Computed values

PBE+D3(BJ) predicts that ordered In0.5Ga0.5S (P-6m2, hexagonal) has a theoretical minimum direct band gap of 0.999 eV.

HSE06@PBE predicts that beta-Si3N4 (P63/m) (-2.4% uniaxial strain along [1-100]) has a theoretical minimum direct band gap of 5.969 eV. As measured, unstrained Si3N4 (Fd-3m) has a band gap of 5.05 eV.

r2SCAN+D3(BJ) predicts that NaYZr2O6 (Amm2, orthorhombic) (1.5 GPa) has a theoretical minimum direct band gap of 4.459 eV.

rev-vdW-DF2 gives a nanosheet of ordered Mo0.75W0.25Se2 (remark: doubtful: the gap is so narrow that the bands may be crossed or inverted) a theoretical minimum direct band gap of 0.041 eV.

LDA gives La2ZrTiO7 (Cmc21) (+2% uniaxial strain along [100], other dimensions held) a theoretical minimum direct band gap of 3.014 eV.

GW (G₀W₀@PBE) predicts that ordered SnS0.5Se1.5 (P3m1, trigonal) has a theoretical minimum direct band gap of 1.402 eV.

HSE06@PBE predicts that NaIO2F2 (Cmcm, orthorhombic) (+2.4% (010) biaxial strain, out-of-plane dimension fixed) has a theoretical minimum direct band gap of 6.022 eV.

LDA gives ordered MgS0.5Te0.5 (P3m1, trigonal) a theoretical minimum direct band gap of 1.426 eV.

HSE06@PBE gives Ruddlesden-Popper Sr2ZrO4 (I4/mmm) (-0.5% uniaxial strain along [110]) a theoretical minimum direct band gap of 5.327 eV.

HSE06@PBE gives Li2GaAlO4 (C2/m, monoclinic) ((010) biaxial strain, ε = -1.5%) a theoretical minimum direct band gap of 6.928 eV.

PW91 gives HfSiC2 (P3m1, trigonal) a theoretical minimum direct band gap of 0.827 eV.

PBEsol gives M'-YTaO4 (P2/c, monoclinic) (10 GPa) a theoretical minimum direct band gap of 4.340 eV. When YTaO4 (C2/c) at ambient pressure is measured, the optical gap is 5.0 eV (single crystal, absorption edge from Tauc plots of polarized transmittance).

HSE06@PBE gives ZrSnS4 (P3m1) (+1.5% shear strain between [1-100] and [0001]) a theoretical minimum direct band gap of 2.504 eV.

RPBE predicts that ordered GaP0.25As0.75 (I-42m, tetragonal) has a theoretical minimum direct band gap of 0.660 eV. When GaP0.25As0.75 (alloy, F-43m) is measured, the band gap is 1.72 eV (film, photoluminescence).

HSE06@PBE predicts that h-BN (uniaxially strained by -1% along [1-100]) has a theoretical minimum direct band gap of 4.878 eV. As measured, BN (hexagonal (h-BN), P63/mmc) has a smallest direct gap of 6.4 eV (film, 300 K, photocurrent spectroscopy).

HSE06@PBE gives SnSi2C3 (I-4m2, tetragonal) ((001) biaxial strain, ε = +2.4%) a theoretical minimum direct band gap of 2.598 eV.